We ran r2SCAN+U on tetragonal CuCr2O4 in I41/amd (remark: without scattering by spins) and found that its κph,a (300 K, r2SCAN+U BTE) is 6.82 W/(m K), its lattice thermal conductivity along the b axis at room temperature (BTE, r2SCAN+U) is 6.82 W/(m K), its c-axis lattice thermal conductivity at room temperature from the Boltzmann transport equation with r2SCAN+U is 6.04 W/(m K), its r2SCAN+U Boltzmann-transport lattice thermal conductivity κl along the highest-κ direction at room temperature is 6.82 W/(m K) and its average lattice thermal conductivity of the isotopically pure crystal at room temperature (BTE, r2SCAN+U) is 6.59 W/(m K).
When orthorhombic Nb2C in Pbcn is calculated with r2SCAN meta-GGA, the formation energy per atom is -0.57 eV per atom. When Nb2C (phase not stated) is measured, the formation enthalpy is -190 kJ/mol (298 K).
We ran HSE06 hybrid DFT on luzonite-type In0.75Ga0.25As in P-43m and found that its theoretical band gap is 0.58 eV. In experiments on In0.75Ga0.25As (alloy, F-43m), the band gap is 0.57 eV (12 K, band-to-band photoluminescence peak).
We ran r2SCAN meta-GGA on orthorhombic WGe2 in Pnma and found that its theoretical band gap is 0.00 eV.